Simulation summary

| Crystal | Symmetry | System | experiment | Functional | Remark | Result |
|---|---|---|---|---|---|---|
| InAlAs2 | R3m | Zn substituting for In, under -1.2% of biaxial strain in the (0001) plane ({111} on the underlying cubic axes), 1 in 7 | - | DFT (PBE) | - | calculated largest eigenvalue gap in the neighborhood of the Fermi level 0.457 eV; calculated ε(lowest unoccupied) − ε(highest occupied) 0.000 eV |
| MgZn$_{5}$Se$_{3}$Te$_{3}$ | No. 156 | - | - | DFT (r2SCAN) | - | calculated largest eigenvalue gap in the neighborhood of the Fermi level 1.204 eV; calculated ε(lowest unoccupied) − ε(highest occupied) 1.204 eV |
| MoWSe4 | P-6m2 | neutral Se interstitial, 24-atom cell | Mo0.5W0.5Se2 (monolayer, P63/mmc): optical gap 1.57 eV (monolayer, 300 K, photoluminescence) | DFT (PBE) | doubtful: the cells may differ in a second way, such as a distortion that only some of them made, so their differences needn't come from the stated change | calculated largest eigenvalue gap in the neighborhood of the Fermi level 0.329 eV; calculated ε(lowest unoccupied) − ε(highest occupied) 0.329 eV |
| Sc$_{2}$BiAlO$_{6}$ | No. 146 | neutral bismuth vacancy ($\mathrm{V_{Bi}}$), supercell size: 40 atoms | - | DFT (LDA) | - | calculated largest eigenvalue gap in the neighborhood of the Fermi level 2.657 eV; calculated ε(lowest unoccupied) − ε(highest occupied) 0.156 eV |
| SrCaZn$_{4}$P$_{4}$ | No. 2 | aluminum replacing zinc ($\mathrm{Al_{Zn}}$) (site 2 of 2), 1 out of 12 | - | RPBE | - | calculated largest eigenvalue gap in the neighborhood of the Fermi level 0.823 eV; calculated ε(lowest unoccupied) − ε(highest occupied) 0.000 eV |
| sulvanite-type Cu$_{3}$TaS$_{4}$ | - | - | band gap 2.83 eV (powder, optical spectroscopy) | DFT (LDA) | - | calculated largest eigenvalue gap in the neighborhood of the Fermi level 1.922 eV; calculated ε(lowest unoccupied) − ε(highest occupied) 1.922 eV |
| γ-Y$_{2}$Si$_{2}$O$_{7}$ | - | zirconium replacing yttrium ($\mathrm{Zr_{Y}}$), 12.5% Zr doping | - | DFT (PBEsol) | - | calculated largest eigenvalue gap in the neighborhood of the Fermi level 4.637 eV; calculated ε(lowest unoccupied) − ε(highest occupied) 0.216 eV |
| BN | F-43m | - | band gap 6.4 eV (cubic) | hybrid DFT (HSE06) | - | calculated largest eigenvalue gap in the neighborhood of the Fermi level 5.806 eV; calculated ε(lowest unoccupied) − ε(highest occupied) 5.806 eV |
| Si$_{2}$N$_{2}$O | No. 36 | - | - | HSE06@PBE | - | calculated largest eigenvalue gap in the neighborhood of the Fermi level 6.397 eV; calculated ε(lowest unoccupied) − ε(highest occupied) 6.397 eV |
| MgCo$_{2}$S$_{4}$ | No. 227 | iodine replacing sulfur ($\mathrm{I_{S}}$), 1 out of 16 | - | hybrid DFT (HSE06) | - | calculated largest eigenvalue gap in the neighborhood of the Fermi level 0.447 eV; maximum site-projected spin moment 0.490 Bohr magnetons |
| Ga$_{2}$SiO$_{5}$ | No. 62 | neutral silicon self-interstitial ($\mathrm{Si_{i}}$), supercell size: 32 atoms | - | DFT (PBE) | - | calculated largest eigenvalue gap in the neighborhood of the Fermi level 0.919 eV; calculated ε(lowest unoccupied) − ε(highest occupied) 0.886 eV |
| Bi$_{2}$Se$_{3}$ | - | 2D sheet | - | PBE+D4 | - | calculated largest eigenvalue gap in the neighborhood of the Fermi level 0.919 eV; calculated ε(lowest unoccupied) − ε(highest occupied) 0.919 eV |
| HfGeO$_{4}$ | No. 15 | vanadium replacing hafnium, 1 out of 4 | - | B3LYP | doubtful | calculated largest eigenvalue gap in the neighborhood of the Fermi level 3.108 eV; total spin magnetic moment of the cell 1 Bohr magnetons |
| Ga3Al3P2N4 | Cm | Sb substituting for P (next to 3 Al and 1 Ga), 1 in 6 | - | DFT (PBEsol) | - | calculated largest eigenvalue gap in the neighborhood of the Fermi level 1.654 eV; calculated ε(lowest unoccupied) − ε(highest occupied) 1.654 eV |
| MgZn$_{5}$O$_{6}$ | No. 156 | gallium replacing zinc ($\mathrm{Ga_{Zn}}$) (site 4 of 5), 1 out of 15 | - | rev-vdW-DF2 | - | calculated largest eigenvalue gap in the neighborhood of the Fermi level 0.632 eV; calculated ε(lowest unoccupied) − ε(highest occupied) 0.000 eV |
| Si3GeO8 | C2 | neutral Si vacancy (site 2 of 2), 24-atom cell | - | DFT (PBE) | - | calculated largest eigenvalue gap in the neighborhood of the Fermi level 2.774 eV; calculated ε(lowest unoccupied) − ε(highest occupied) 0.594 eV |
| AgCuS | No. 63 | gold replacing silver ($\mathrm{Au_{Ag}}$), 1 out of 8 | undoped AgCuS (room-temperature orthorhombic (beta), Cmc21): band gap 0.9 eV (optical diffuse reflectance) | HSE06+D3(BJ) | - | calculated largest eigenvalue gap in the neighborhood of the Fermi level 1.012 eV; calculated ε(lowest unoccupied) − ε(highest occupied) 1.012 eV |
| YSc$_{4}$N$_{5}$ | No. 71 | neutral nitrogen vacancy ($\mathrm{V_{N}}$) (site 2 of 3), supercell size: 30 atoms | - | DFT (PBE) | - | calculated largest eigenvalue gap in the neighborhood of the Fermi level 0.522 eV; calculated ε(lowest unoccupied) − ε(highest occupied) 0.000 eV |
| SrCaTi$_{2}$O$_{6}$ | No. 121 | barium replacing strontium ($\mathrm{Ba_{Sr}}$), 1 out of 4 | - | HSEsol | - | calculated largest eigenvalue gap in the neighborhood of the Fermi level 3.538 eV; calculated ε(lowest unoccupied) − ε(highest occupied) 3.538 eV |
| Ga3P2As | P3m1 | - | - | HSE06@PBE | - | calculated largest eigenvalue gap in the neighborhood of the Fermi level 2.037 eV; calculated ε(lowest unoccupied) − ε(highest occupied) 2.037 eV |
| GaAlO3 | R-3 | N substituting for O, 16.7% N | GaAlO3 (alloy, R-3c): band gap 6.45 eV (film, XPS energy-loss onset) | DFT (r2SCAN) | - | calculated largest eigenvalue gap in the neighborhood of the Fermi level 2.480 eV; calculated ε(lowest unoccupied) − ε(highest occupied) 1.243 eV |
| InGa3Al2N6 | Cm | neutral Al-on-Ga antisite (site 1 of 3), 36-atom cell | - | r2SCAN+D4 | - | calculated largest eigenvalue gap in the neighborhood of the Fermi level 2.350 eV; calculated ε(lowest unoccupied) − ε(highest occupied) 2.350 eV |
| Pb$_{2}$Sn$_{4}$S$_{3}$Se$_{3}$ | No. 6 | - | - | r2SCAN+rVV10 | - | calculated largest eigenvalue gap in the neighborhood of the Fermi level 0.391 eV; calculated ε(lowest unoccupied) − ε(highest occupied) 0.391 eV |
| ordered In$_{0.5}$Al$_{0.5}$P | No. 8 | zinc replacing indium ($\mathrm{Zn_{In}}$) (site 3 of 3), 16.7% Zn doping | In0.5Al0.5P (alloy, F-43m): smallest direct gap 2.69 eV (film, 5 K) | DFT (PBEsol) | - | calculated largest eigenvalue gap in the neighborhood of the Fermi level 1.386 eV; calculated ε(lowest unoccupied) − ε(highest occupied) 0.000 eV |